Simulation summary

* AgInAsCl (I2_12_12_1): GGA-PBE d_max from Ag to its first coordination shell 2.538 Å
* tetragonal sodium tetrahydroborate (P4_2/nmc), initialized in the P42/nmc phase: HSE06@PBE calculated band gap 7.42 eV
* NbCr3C4 (C2/m), spin-unpolarized: GGA-PBE calculated band gap 0.00 eV
* CaSc2ZrO6 (P4/mmm): SevenNet-0+D3(BJ) (machine-learned potential) average volume per atom 12.5 Å³/atom
* gallium(II) telluride, ultrathin sheet: r²SCAN electron affinity (EA) 3.83 eV
* RhCo2Ni (P3m1): r²SCAN net magnetic moment μ 1.29 Bohr magnetons per atom
* TaOS (Cmmm): LAK (remark: doubtful: it includes the strain energy of another functional's geometry) heat of formation -1.91 eV per atom
* β-cobalt metal, fcc (A1) input geometry: r²SCAN DOS within ~0.2 eV of EF 0.659 states/eV per atom, average band velocity magnitude at EF 5.337 10⁵ m/s, spin polarisation near the Fermi level -63.05 %, largest local magnetic moment (spin contribution) 1.854 μ_B; vs measured: Co (cubic close-packed (fcc), nanocrystalline, Fm-3m): ordered moment 1.8 μB (film, 21.6 nm, for Co, 300 K, SQUID magnetometry)